Calculated properties

SrTl in Pm-3m, no. 221; r2SCAN+rVV10; volume 32.8 Å3/atom [measured: volume = 32.58 Å³/atom (diffraction)]
B<sub>2</sub>Ta<sub>2</sub>V in P4/mbm, no. 127; r2SCAN; formation energy from the elements -0.82 eV per atom
AgInMgSe<sub>3</sub> in C222<sub>1</sub>, no. 20; HSE06; formation energy from the elements -0.84 eV per atom
F<sub>10</sub>Tl<sub>4</sub>Zn<sub>3</sub> in I4/mmm, no. 139; r2SCAN+rVV10; formation energy from the elements -2.32 eV per atom
Co<sub>2</sub>Si<sub>2</sub>Sm in I4/mmm, no. 139; PBEsol (remark: 4f moments left out); magnetization M 0.00 Bohr magnetons per atom
BiLa<sub>3</sub>O<sub>7</sub> in Cmcm, no. 63, (110) facet; r2SCAN (remark: may be polar); surface energy per unit area 1.02 J/m^2
Zn3WN4 in Pmn21, Ta on W's site; a hydrogen-like model (on r2SCAN's band mass) (remark: a hydrogen-like estimate); acceptor ionization energy ΔE<sub>A</sub> from the valence band edge 0.12 eV; deepest defect energy level (above the VBM or below the CBM, whichever is closer) 0.12 eV
Ag2InTe3 in Cc; r2SCAN+rVV10 (remark: with most of the surface rearranged); particle elongation (Gibbs–Wulff construction) 1.05; particle flatness (Wulff model) 1.013; average surface energy γ<sub>avg</sub> of the Wulff particle 0.40 J/m^2; E<sub>form</sub> (5 nm NP) -0.082 eV per atom; sphericity (Wulff construction) 0.96